* BiSbSeTe2 (space group R3m): HSE06@PBE (remark: doubtful: the gap is so narrow that the bands may be crossed or inverted) calculated smallest direct gap 0.042 eV
* ZIS (space group P6_3mc): PBEsol0 calculated smallest direct gap 1.684 eV; vs measured: band gap = 2.46 eV (powder, diffuse reflectance)
* CdZnTe2 (space group R3m), (11-20) surface, 4.4 Å film: HSE06@PBE calculated smallest direct gap 2.906 eV
* TiSiC2 (space group P3m1), (11-20) surface, 8.1 Å film: RPBE calculated smallest direct gap 1.056 eV
* AgS2Sc(11-20) (space group R3m), 7.4 Å thick: HSE06 calculated smallest direct gap 2.776 eV
* Al4P2AsSb (space group R3m), (11-20) surface, 8.1 Å film: revTPSS calculated smallest direct gap 1.284 eV
* germanium-III(001), 8.9 Å slab, dangling bonds saturated with H: HSE06@PBE calculated smallest direct gap 1.851 eV
* cubic calcium fluoride(111), 15.7 Å thick: HSE06 calculated smallest direct gap 8.802 eV; vs measured: bulk CaF2 (Fm-3m): smallest direct gap = 12.1 eV (far-UV reflectance)
* SSeW (space group Cm), free-standing 2D crystal, 2-layer slab: HSE06@PBE calculated smallest direct gap 2.196 eV; vs measured: SSeW (alloy, P63/mmc): optical gap = 1.77 eV (1 layer, micro-photoluminescence peak)
* Hf2S6Zr (space group C2/m): LDA calculated smallest direct gap 0.858 eV
* AsIn3PSb(100) (space group Imm2), 8.9 Å thick: PBE+D3(BJ) calculated smallest direct gap 0.660 eV
* PtS2Se2Sn (space group Pm), free-standing 2D crystal, 2-layer slab: HSE06 calculated smallest direct gap 1.787 eV
* cubic aluminium phosphide(110), 9.7 Å thick: PBEsol calculated smallest direct gap 1.237 eV; vs measured: bulk AlP (F-43m): smallest direct gap = 3.6 eV (298 K)
* aluminum nitride, film with its surfaces parallel to the (10-10) planes, ~14 Å thick: PBE+D3 calculated smallest direct gap 2.804 eV
* Br2Cl4Cs2Ti (space group Imm2): PBE calculated smallest direct gap 1.699 eV
* cubic zinc sulphide: HSE06@PBE calculated smallest direct gap 3.152 eV; vs measured: band gap = 3.6 eV (sphalerite, at Γ)
* Cd2HgSTe2(010) (space group Imm2), 6.7 Å thick: r2SCAN calculated smallest direct gap 1.034 eV
* SiGe (space group Pmma): rSCAN calculated smallest direct gap 0.798 eV
* CuPt-ordered Ga0.5Al0.5As: PBEsol calculated smallest direct gap 0.576 eV
* SnGe (space group P63mc), (10-10) surface, 11.2 Å film, hydrogen-capped: PBEsol calculated smallest direct gap 0.439 eV
* BrFNa2(110) (space group P4/mmm), 11.2 Å thick: HSE06@PBE calculated smallest direct gap 6.149 eV
* HfGeO4 (space group I41/a), (001) surface, 5.3 Å film: HSE06@PBE calculated smallest direct gap 5.337 eV
* alpha-gallium(III) oxide(0001), 4.5 Å thick: PBE0@PBE calculated smallest direct gap 4.681 eV; vs measured: bulk Ga2O3 (α (corundum), R-3c): smallest direct gap = 5.3 eV
* HgZnSSe (space group P3m1), (11-20) surface, 4.0 Å film: PBEsol calculated smallest direct gap 1.891 eV